Simulation summary

TaWTe4 (No. 187), bromine-on-tellurium substitution (Br_Te) (next to 3 W), biaxial ε∥ = -3% on (0001), 6.25% Br by rev-vdW-DF2 (remark: doubtful: the cells may differ in a second way, such as a distortion that only some of them made, so their differences needn't come from the stated change) -> lattice parameter c 14.07 angstrom, volumetric strain based on volume per atom -1.018 %
NaZn4As3 (No. 166), lithium-on-zinc substitution (Li_Zn) (4-fold site), doped with 25% lithium by DFT-PBEsol (remark: doubtful) -> lattice parameter c 32.53 angstrom
PbTiCl6 (R3) by rev-vdW-DF2 (remark: doubtful) -> lattice parameter c 16.49 angstrom
SnF4 (I4/mmm) by r²SCAN+D3(BJ) (remark: doubtful) -> lattice parameter c 7.767 angstrom [measured: a = 4.048, c = 7.93 Å (SnF4 type)]
YGe2SbTe5 (No. 156), arsenic-on-tellurium substitution (As_Te) (next to 3 Sb), doped with 5% arsenic by rev-vdW-DF2 (remark: doubtful) -> lattice parameter c 17.33 angstrom
tetragonal hafnium oxide, nitrogen-on-oxygen substitution (N_O), biaxial ε∥ = +1% on (001), 25% N by DFT-PBE -> lattice parameter c 5.269 angstrom, ⟨dNN⟩ (dopant site, 2-fold coordination) 2.150 angstrom, volumetric strain based on volume per atom 1.264 %
MoSeTe (No. 6), antimony-on-molybdenum substitution (Sb_Mo) (next to 2 Mo, 2 Se and 4 Te), doped with 25% antimony by PBE+D3(BJ) (remark: doubtful) -> lattice parameter c 13.37 angstrom
Cd5Se2Te3 (No. 119), antimony-on-cadmium substitution (Sb_Cd) (next to 4 Te), doped with 20% antimony by DFT-PBE -> lattice parameter c 34.55 angstrom, ⟨dNN⟩ (dopant site, 4-fold coordination) 3.110 angstrom, volumetric strain based on volume per atom 4.557 %
W3MoO12 (No. 8), nitrogen-on-oxygen substitution (N_O) (site 6 of 7), doped with 4.17% nitrogen by DFT-r2SCAN -> lattice parameter c 3.902 angstrom
P-gold(I) bromide by r²SCAN+D3(BJ) (remark: doubtful) -> lattice parameter c 12.49 angstrom, average nearest-neighbour interatomic distance 2.473 angstrom [measured: a = 4.296, c = 12.146 Å (diffraction)]
CsO3Cl (No. 160) by DFT-PBE (remark: doubtful) -> lattice parameter c 8.889 angstrom [measured: a = 6.424, c = 8.254 Å]
GeSi3 (No. 146), bismuth-on-germanium substitution (Bi_Ge) (site 2 of 3), site fraction 1/6 by DFT-PBEsol (remark: doubtful) -> lattice parameter c 19.27 angstrom
Au2In3Sb (No. 160), cadmium-on-indium substitution (Cd_In) (site 1 of 3), site fraction 1/12 by DFT-PBEsol (remark: doubtful) -> lattice parameter c 23.05 angstrom
monoclinic sodium hydroxide (No. 11) by DFT-r2SCAN (remark: doubtful) -> lattice parameter c 5.715 angstrom
Pd4SiGe3 (P21/m) by DFT-PBEsol -> lattice parameter c 12.40 angstrom, density ρ 8.992 g/cc, average nearest-neighbour interatomic distance 2.473 angstrom, lattice angle β of the conventional cell 90.11 deg, mean interatomic distance between palladium and its 10 nearest neighbouring atoms 2.707 angstrom
CSi3 (R3m), P substituting for Si (next to 3 C), 1 in 21 by DFT-PBE -> lattice parameter c 17.50 angstrom, ⟨dNN⟩ (dopant site, 3-fold coordination) 2.070 angstrom, volumetric strain based on volume per atom 2.372 %